Simulation summary

ordered Cd0.5Zn0.5PS3 [C2, no. 5], +2% biaxial strain in the (001) plane | PET-OMat-S+D3(BJ) (machine-learned potential) | mean atomic volume: 21.3 Å³/atom
cubic CsSrBr3 [Pm-3m] | PBE | νH: 0.292 | polycrystalline longitudinal elastic wave velocity vl: 2.811 km/s | aggregate shear-wave velocity VS: 1.524 km/s | ΘD (elastic): 143.6 K
ordered YSc1.5Al0.5N3 [C2/m, no. 12], at 15 GPa | HSE06+D3(BJ) | calculated direct band gap: 1.997 eV
SbAlP2 [R3m, no. 160] | PET-OMAD-S (machine-learned potential) | C11: 87.04 GPa | C12: 30.67 GPa | C13: 17.20 GPa | C33: 46.36 GPa | C44: -16.04 GPa
La2Ni2In [P4/mbm, no. 127], +1.5% shear strain between [110] and [001] | LAK | density of states N(E) averaged over approximately EF ± 0.2 eV: 0.669 states/eV per atom
LiMg2Hg [Fm-3m, no. 225], on the lattice of LiMg2Tl | PBE | density of states N(E) averaged over approximately EF ± 0.2 eV: 0.270 states/eV per atom | Fermi-surface average of vF: 10.96 10⁵ m/s
Zr2HfO6 [P-3m1, no. 164], at 5 GPa | PBE | lowest zone-center optical phonon frequency (negative if imaginary): 93.74 cm-1
Zr2Co2In [P4/mbm] | PBE | mean atomic volume: 17.1 Å³/atom
Zn3CdTe4 [P63mc] | r²SCAN | me*: 0.11 m0
MnP-type VAs, +3% biaxial strain in the (010) plane | PBE | density of states N(E) averaged over approximately EF ± 0.2 eV: 0.634 states/eV per atom | ΔE vs. the undeformed cell: 20.64 meV/atom | mean in-plane stress σ∥ (positive = tensile): 6.913 GPa
MoSe2, two-dimensional structure | RPBE | calculated Eg: 1.34 eV
ordered Hf0.5Zr0.5N [C2/m, no. 12], C2/m order | PBE (remark: doubtful: it includes the strain energy of another functional's geometry) | ΔE relative to the C2 configuration: -0.013 meV/atom
TlAlSe2 [I4/mcm, no. 140], on the lattice of TlGaSe2 | LDA | GH: 19.70 GPa | Hill-averaged Young's modulus: 50.63 GPa | C11: 59.49 GPa | C12: 24.27 GPa | C13: 22.67 GPa
BaAuInAs2 [P3m1, no. 156], +1.5% uniaxial strain along [0001] | PBEsol | cell parameter a: 4.440 Å | c: 8.011 Å | density: 7.271 g/cm^3 | mean nearest-neighbour (NN) spacing: 2.775 Å | minimum distance from As to its nearest neighbors: 2.564 Å | longest As bond length in the first coordination shell: 2.764 Å
Fe [Fm-3m, no. 225] | EAM (force field) | polycrystalline longitudinal elastic wave velocity vl: 2.999 km/s | aggregate shear-wave velocity VS: 1.277 km/s | ΘD (elastic): 186.5 K [experiment: Fe (Im-3m): Debye temperature = 453 K (calorimetric, fitted to heat capacity curve); Fe (bcc, Im-3m): longitudinal speed of sound = 5912 m/s (polycrystal); Fe (phase not stated): transverse speed of sound = 3240 m/s, or 3.24 km/s (polycrystal, 293 K, isotropic, unbounded solid)]
AgCuGa2Se4 [I-4, no. 82], -1.5% uniaxial strain along [110] | PBEsol | c: 11.28 Å | density: 5.713 g/cm^3 | mean nearest-neighbour (NN) spacing: 2.424 Å | minimum distance from Ga to its nearest neighbors: 2.424 Å | longest Ga bond length in the first coordination shell: 2.441 Å | mean transverse strain ε_trans: 0.490 %
SmHfSi [I4/mmm, no. 139] | PBE | mean atomic volume: 23.9 Å³/atom
LaScAl2O6 [P-3m1, no. 164] | PBEsol (remark: doubtful: it includes the strain energy of another functional's geometry) | formation energy per atom: -3.13 eV per atom
ordered Hf0.25Zr0.25Ti0.5S2 [Cmm2, no. 35], +2% biaxial strain in the (001) plane, other dimensions held | GFN1-xTB (tight binding) | me*: 3.08 m0
ordered SnZr0.5Ti0.5O3 [P4/mmm, no. 123], at 12 GPa | PBEsol | cell parameter a: 3.959 Å | c: 7.838 Å | density: 6.386 g/cm^3 | mean nearest-neighbour (NN) spacing: 2.091 Å | minimum distance from Ti to its nearest neighbors: 1.864 Å | longest Ti bond length in the first coordination shell: 1.980 Å
Zr3Ge3N8 [R-3m, no. 166] | PET-OMAD-S (machine-learned potential) | bulk modulus B: 208 GPa
MgHg2Te3 [I-4m2, no. 119], -0.8% uniaxial strain along [110] | PBEsol (remark: doubtful: the gap is so narrow that the bands may be crossed or inverted) | calculated direct band gap: 0.096 eV
ScInAl2O6 [R3, no. 146] | PBEsol | mean atomic volume: 10.0 Å³/atom
ZrTi2N3 [Cmmm, no. 65] | PET-OMat-S (machine-learned potential) | bulk modulus B: 246 GPa
InVC2 [R3m, no. 160] | PBE | mean atomic volume: 14.1 Å³/atom
Ti4Cr4CN7 [Amm2] | BLYP (remark: doubtful: it includes the strain energy of another functional's geometry) | formation energy per atom: -0.94 eV per atom
RbAu3S2 [C2/m, no. 12] | MACE-MPA-0 (machine-learned potential) | bulk modulus B: 14 GPa
ordered Ni2Ge0.75Si0.25 [Pmm2, no. 25], +1.5% uniaxial strain along [010] | r²SCAN | cell parameter a: 3.943 Å | lattice constant b: 5.086 Å | c: 6.821 Å | density: 8.685 g/cm^3 | mean nearest-neighbour (NN) spacing: 2.349 Å | minimum distance from Ge to its nearest neighbors: 2.268 Å
Fe2Co3Pd3 [P4mm, no. 99] | EAM (force field) | GH: 53.50 GPa | Hill-averaged Young's modulus: 146.1 GPa | C11: 237.7 GPa | C12: 141.1 GPa | C13: 168.8 GPa | C33: 195.3 GPa
rock-salt MgS [Fm-3m, no. 225] | PBE+D3(BJ) | mean atomic volume: 17.1 Å³/atom [experiment: volume = 17.61 Å³/atom (diffraction)]
SnGaSbSe4, two-dimensional structure | HSE06 | calculated Eg: 0.67 eV
KO3Br [R3m] | LDA | harmonic average of the effective mass of holes over crystal directions: 0.775 m0